Computed values

| formula | space group | theory | remark | formation enthalpy [eV atom⁻¹] | measured |
|---|---|---|---|---|---|
| trigonal BaSnCO | #156 | rev-vdW-DF2 | - | -0.72 | - |
| rhombohedral CdSn2As2 | #166 | PET-MAD-S 1.6 (machine-learned potential) | - | -0.08 | - |
| monoclinic ScCu2InO4 | #12 | SevenNet-l3i5 (machine-learned potential) | - | -1.75 | - |
| SbVTe4 | P-6m2 | MACE-MPA-0 (machine-learned potential) | doubtful: it includes the strain energy of another functional's geometry | -0.05 | - |
| tetragonal In5PAs4 | #119 | LAK | - | -0.45 | - |
| trigonal Al3N2Sb | #156 | PBE | - | -0.74 | - |
| trigonal TaSi5C6 | #156 | optB86b-vdW | doubtful: it includes the strain energy of another functional's geometry | -0.14 | - |
| YSc2InN4 | I-4m2 | MACE-MPA-0 (machine-learned potential) | - | -1.31 | - |
| hexagonal Th5Bi3 | #193 | r²SCAN | - | -0.52 | - |
| tetragonal Ba3In2O5F2 | #139 | SevenNet-0 (machine-learned potential) | - | -2.51 | - |
| orthorhombic Mg2ZnO3 | #71 | SevenNet-l3i5 (machine-learned potential) | - | -2.24 | - |
| Hf2Nb3N5 | P-6m2 | PET-OMat-S (machine-learned potential) | - | -1.27 | - |
| rhombohedral Ge2Sc2Te5 | #160 | r²SCAN+rVV10 | doubtful: it includes the strain energy of another functional's geometry | -0.78 | - |
| rhombohedral scandium aluminate | #155 | PBE | doubtful: it includes the strain energy of another functional's geometry | -3.19 | - |
| tetragonal Sr2HfTiO6 | #123 | r²SCAN | doubtful: it includes the strain energy of another functional's geometry | -3.59 | - |
| rock-salt ScAs | Fm-3m | PBEsol | - | -1.46 | formation enthalpy = -65.2 kcal/mol (NaCl structure) |
| rhombohedral ZnSnS3 | #148 | PET-OMat-S+D3(BJ) (machine-learned potential) | - | -0.58 | - |
| CrSb | Cmcm | PBEsol | - | 0.15 | CrSb (P63/mmc): formation enthalpy = -6 kJ/mol (give or take 0.028, at 298 K, by direct synthesis calorimetry) |
| trigonal CoAuTl3 | #156 | LDA | - | 0.25 | - |
| orthorhombic KBiSn2O6 | #25 | MACE-MPA-0 (machine-learned potential) | - | -1.66 | - |
| trigonal SrTiI2 | #164 | PBEsol | - | -0.67 | - |
| NiAs-type cobalt arsenide | - | SevenNet-l3i5 (machine-learned potential) | - | -0.30 | CoAs (Pnma): formation enthalpy = -56.9 kJ/mol |
| tetragonal Hf2ZrNbO8 | #121 | PBEsol | - | -3.31 | - |
| monoclinic Ga2Al2N3P | #6 | PET-OMAD-S (machine-learned potential) | - | -0.71 | - |